Computed values

| crystal | symmetry | system | observed | method | result |
|---|---|---|---|---|---|
| delafossite CuInO$_{2}$ | R$\bar{3}$m | +1.5% uniaxial strain along [11-20], other dimensions held | - | HISS | theoretical lowest direct bandgap 3.614 eV; E(ε) − E(0) 1.974 meV atom⁻¹; σ$_{uniaxial}$ (tensile > 0) 3.076 GPa |
| LaLuV$_{2}$O$_{8}$ | I$\bar{4}$m2 | +1% biaxial strain in the (001) plane | - | DD-r2SCANH | theoretical lowest direct bandgap 5.598 eV |
| Li2HgSiS2Se2 | Fmm2 | - | - | DFT (LDA) | theoretical lowest direct bandgap 1.524 eV |
| MgCrO$_{4}$ | P2$_{1}$/c | on the lattice of MgMoO4 | - | r2SCANh+SOC | theoretical lowest direct bandgap 3.962 eV |
| InGa$_{2}$P$_{2}$As | I$\bar{4}$m2 | at 3 GPa | - | hybrid DFT (HSE06) | theoretical lowest direct bandgap 1.853 eV |
| RbI | P63/mmc | - | RbI (NaCl structure, Fm-3m): band gap 6.15 eV | mTASK | theoretical lowest direct bandgap 8.114 eV |
| Ga$_{5}$As$_{4}$P | Imm2 | - | Ga5As4P (alloy, F-43m): band gap 1.62 eV (300 K) | DFT-PBEsol | theoretical lowest direct bandgap 0.656 eV |
| RbKPdBr$_{4}$ | Pmmm | at 1.5 GPa | - | TASK | theoretical lowest direct bandgap 1.729 eV |
| CaBi$_{2}$O$_{6}$ | P$\bar{3}$1m | +0.5% biaxial strain in the (0001) plane | - | hybrid DFT (HSE06) | theoretical lowest direct bandgap 2.971 eV; E(ε) − E(0) 0.587 meV atom⁻¹; mean in-plane stress (negative in compression) 1.276 GPa |
| Sr$_{2}$Ca$_{2}$AsS$_{2}$Cl | Imm2 | - | - | hybrid DFT (HSE06) | theoretical lowest direct bandgap 1.935 eV |
| LaO$_{2}$ | C2/m | - | - | DFT-PBEsol | theoretical lowest direct bandgap 3.641 eV |
| MgCd$_{2}$S$_{2}$Te | P3m1 | +4.5% biaxial strain in the (0001) plane, other dimensions held | - | hybrid DFT (HSE06) | theoretical lowest direct bandgap 1.114 eV; E(ε) − E(0) 36.41 meV atom⁻¹; mean in-plane stress (negative in compression) 4.251 GPa |
| MgZn3S2Se2 | R-3m | - | - | HISS | theoretical lowest direct bandgap 1.250 eV |
| HfTiS$_{4}$ | P$\bar{3}$m1 | +3.6% biaxial strain in the (0001) plane | - | r2SCAN+D3(BJ) | theoretical lowest direct bandgap 0.486 eV |
| PbNb2O6 | C2/m | +1.5% biaxial strain in the (001) plane | - | hybrid DFT (HSE06) | theoretical lowest direct bandgap 4.129 eV; E(ε) − E(0) 4.144 meV atom⁻¹; mean in-plane stress (negative in compression) 2.959 GPa |
| NaHf$_{2}$N$_{3}$ | P$\bar{3}$m1 | +0.5% biaxial strain in the (0001) plane | - | hybrid DFT (HSE06) | theoretical lowest direct bandgap 3.691 eV; E(ε) − E(0) 0.977 meV atom⁻¹; mean in-plane stress (negative in compression) 2.460 GPa |
| BaSrO$_{4}$ | Cmmm | -0.5% biaxial strain in the (100) plane | - | r2SCAN+D4 | theoretical lowest direct bandgap 3.053 eV |
| gamma-GaSe | - | +3% shear strain between [11-20] and [1-100] | unstrained GaSe (R3m): band gap 2.01 eV (295 K, photoluminescence peak) | HISS | theoretical lowest direct bandgap 2.271 eV |
| ScGaAl$_{2}$N$_{4}$ | P3m1 | +1% uniaxial strain along [0001] | - | hybrid DFT (HSE06) | theoretical lowest direct bandgap 4.282 eV |
| cinnabar-type HgO | - | - | - | B3PW91 | theoretical lowest direct bandgap 3.120 eV |
| Cs2PoI6 | I4/m | - | - | PBEsol0 | theoretical lowest direct bandgap 3.079 eV |
| Cu$_{2}$ZnAl$_{2}$Se$_{5}$ | Cm | - | - | r2SCANh | theoretical lowest direct bandgap 1.632 eV |
| CaZn$_{3}$Se$_{4}$ | Pm | - | - | GW (G0W0@HSE06) | theoretical lowest direct bandgap 2.910 eV |
| Li$_{2}$AcGaSe$_{3}$S | Cm | - | - | SCAN0 | theoretical lowest direct bandgap 3.901 eV |
| LaFBr2 | P63/mmc | - | - | CAM-B3LYP | theoretical lowest direct bandgap 8.074 eV |
| Cd3MgSe4 | I-42m | - | - | DFT-PBEsol | theoretical lowest direct bandgap 0.985 eV |
| ZnMg$_{3}$S$_{3}$Se | R3m | - | - | AM05 | theoretical lowest direct bandgap 2.221 eV |
| Sr$_{3}$Bi$_{2}$Se$_{4}$Te$_{2}$ | R$\bar{3}$m | on the lattice of Sr3Bi2S4Te2 | - | r2SCAN+D3(BJ) | theoretical lowest direct bandgap 1.000 eV |
| ZrSi$_{5}$C$_{6}$ | R3 | on the lattice of TiSi5C6 | - | DFT (r2SCAN) | theoretical lowest direct bandgap 2.160 eV |
| Pb$_{3}$MgS$_{4}$ | R$\bar{3}$m | - | - | hybrid DFT (HSE06) | theoretical lowest direct bandgap 1.168 eV |
| GaB$_{2}$NAs$_{2}$ | P3m1 | - | - | DFT (r2SCAN) | theoretical lowest direct bandgap 0.248 eV |
| LiNb$_{3}$O$_{8}$ | C2/c | - | LiNb3O8 (P21/c): band gap 3.76 eV (powder, diffuse reflectance) | hybrid DFT (HSE06) | theoretical lowest direct bandgap 4.560 eV |